At the HSE06+BSE level, BaGeAs2O8 (space group C2/m) (-0.8% biaxial strain in the (001) plane) shows a binding energy of the lowest direct exciton of 0.749 eV, an energy of the lowest bright exciton of 4.341 eV, a reflectance at 589 nm of 9.311 % and a refractive index at 589 nm of 1.878. At the BEEF-vdW level, In9GaPb2 (space group P4/mmm) (+1.5% biaxial strain in the (010) plane, other dimensions held) shows a density of states within about 0.4 eV of the Fermi level of 0.509 states/eV per atom, an energy relative to the unstrained cell of 3.017 meV/atom and a mean in-plane stress, positive in tension of 1.036 GPa. At the PET-OMat-S (machine-learned potential) level, Fe7Mn (space group Pmmm) shows a bulk modulus of 147 GPa. At the PBEsol level, Cd4MnSe4Te (space group I-4) shows a lowest optical phonon at the zone centre (negative if imaginary) of 42.15 cm⁻¹. According to HSE06+BSE, MgTa2O6 (space group P42/mnm) (-4.5% biaxial strain in the (001) plane) has a binding energy of the lowest direct exciton of 0.475 eV and a refractive index at 589 nm with excitons of 2.325. In experiments on unstrained MgTa2O6 (P42/mnm), the refractive index is 2.07 (in the basal plane, direct focusing in a polarizing microscope). At the PET-OMat-S (machine-learned potential) level, NiPd3Au2Sn8 (space group Pm) shows an energy of formation of -0.3 eV per atom. According to HSE12s, ordered GaP0.375Sb0.625 (space group P3m1) has a computed band gap of 0.0 eV. At the MACE-MPA-0 (machine-learned potential) level, Co6InO8 (space group Fm-3m) shows a volume of 14 Å³ per atom. According to r2SCAN+rVV10, Ni3AgCu2Sn2 (space group R3m) has a density of states within about 0.2 eV of the Fermi level of 0.454 states/eV per atom. At the HSE06 level, ordered Ba0.5Ca0.5Te (space group P4/mmm) shows a computed smallest direct gap of 2.322 eV. According to r²SCAN, TaRu2In (space group Fm-3m) (+2.25% shear strain between [110] and [001]) (remark: doubtful: the average over energy may be far from the value at the Fermi level itself, and can even change the other way) has a density of states within about 0.2 eV of the Fermi level of 0.119 states/eV per atom. According to r2SCAN+D3(BJ), Hf2VSe4Te2 (space group C2/m) (at 6 GPa) has a longest distance from Se to its first shell of neighbours of 2.567 Å and a change in volume of -11.96 %. According to r²SCAN, Ni3AlZn2Ga (space group C2/m) (-1.6% biaxial strain in the (010) plane) has a lattice constant a of 5.560 Å, a lattice constant b of 8.086 Å, a lattice constant c of 4.834 Å, a density of 7.516 g/cm³, a mean distance to the nearest neighbour of 2.418 Å and a shortest distance from Zn to its first shell of neighbours of 2.417 Å. According to PBEsol, TaW2AlC2 (space group P63/mmc) has a density of states within about 0.4 eV of the Fermi level of 0.497 states/eV per atom. At the HSE06 level, TaNb6WC4 (space group P3m1) shows a density of states within about 0.4 eV of the Fermi level of 0.282 states/eV per atom. At the r2SCAN+rVV10 level, Sc5Ge3 (space group P63/mcm) (+0.8% uniaxial strain along [1-100]) shows a density of states within about 0.4 eV of the Fermi level of 0.576 states/eV per atom, an energy relative to the unstrained cell of 0.764 meV/atom and a uniaxial stress, positive in tension of 1.550 GPa.